Computed values

crystal & symmetry & case & experiment & theory & V/N [A^3/atom] \\
\hline
K$_{3}$AuSn$_{4}$ & Pmmn, No. 59 & - & - & r²SCAN & 37.1 \\
Pd$_{6}$Te & R$\bar{3}$m, No. 166 & - & - & r²SCAN & 15.9 \\
W$_{2}$Tc$_{3}$Al & P4/mmm, No. 123 & - & - & r²SCAN & 14.8 \\
LiUF5 & I41/a & - & volume 12.83 Å³/atom (100 K, diffraction) & r2SCAN+rVV10 & 12.6 \\
Ag$_{2}$Cd$_{3}$Cl$_{8}$ & R$\bar{3}$m, No. 166 & - & - & r2SCAN+rVV10 & 24.5 \\
VCuAl$_{2}$ & P4/mmm, No. 123 & - & - & r2SCAN+rVV10 & 13.4 \\
Bi$_{4}$WSi$_{5}$O$_{18}$ & Pm, No. 6 & - & - & r²SCAN & 14.1 \\
wurtsalt ZnZrN$_{2}$ & P3m1, No. 156 & - & - & r2SCAN+rVV10 & 12.2 \\
Ag2CdGeTeSe3 & Cm & - & - & r2SCAN+rVV10 & 27.3 \\
ScInS$_{3}$ & I4$_{1}$/amd, No. 141 & - & - & HSE06+D3 & 22.3 \\
MnFe$_{64}$Si$_{63}$ & Pm$\bar{3}$m, No. 221 & spin-restricted & - & r²SCAN & 10.1 \\
SrInP & P4/nmm, No. 129 & - & - & r2SCAN+rVV10 & 28.6 \\
Hg$_{3}$Cd$_{8}$GeS$_{12}$ & P1, No. 1 & - & - & HSEsol & 24.9 \\
CuInW$_{2}$O$_{8}$ & C2/c, No. 15 & - & volume 11.68 Å³/atom (diffraction) & r²SCAN & 11.6 \\
Ca23MgZr4O32 & Cmmm & - & - & r2SCAN0 & 14.2 \\
BeSnAsP & Cc & - & - & r²SCAN & 21.0 \\
RbPdCd3 & R-3m & - & - & r2SCAN+rVV10 & 27.9 \\
SrCa$_{4}$O$_{5}$ & C2/m, No. 12 & - & - & r2SCAN+rVV10 & 14.3 \\
Y4MgN3 & P63/mmc & - & - & r²SCAN & 18.4 \\
NaAlO2 & Pna21 & - & - & r²SCAN & 12.3 \\
Rb$_{2}$SnP$_{2}$ & Ibam, No. 72 & - & - & r²SCAN & 34.3 \\
Ba$_{4}$In$_{6}$O$_{13}$ & Iba2, No. 45 & - & volume 15.51 Å³/atom (diffraction) & r²SCAN & 15.8 \\
Mg$_{2}$Ag$_{6}$Ga & P4$_{2}$/mnm, No. 136 & - & - & LDA & 16.1 \\
ZrRh$_{2}$Cu & P4/mmm, No. 123 & - & - & r2SCAN+rVV10 & 14.6 \\
MoSb$_{3}$C$_{8}$N$_{8}$H$_{20}$F$_{24}$ & P1, No. 1 & - & - & r2SCAN+rVV10 & 10.5 \\
Li$_{2}$AgF$_{4}$ & C2/c, No. 15 & - & - & r²SCAN & 10.9 \\
SrICl & Pnma, No. 62 & - & - & r2SCAN+rVV10 & 30.6 \\
PtCdAl2 & Cmcm & - & - & r²SCAN & 17.6 \\
Ga$_{7}$WSi$_{8}$O$_{28}$ & P1, No. 1 & - & - & r²SCAN & 11.0 \\
Hf$_{5}$NiAs$_{3}$ & P6$_{3}$/mcm, No. 193 & - & - & r²SCAN & 17.5 \\
Mg$_{8}$Hg$_{3}$SnS$_{12}$ & P1, No. 1 & - & - & r2SCANh & 23.9 \\
double perovskite CuSr₂TeO₆ & - & - & volume 12.49 Å³/atom (diffraction) & r²SCAN & 12.6 \\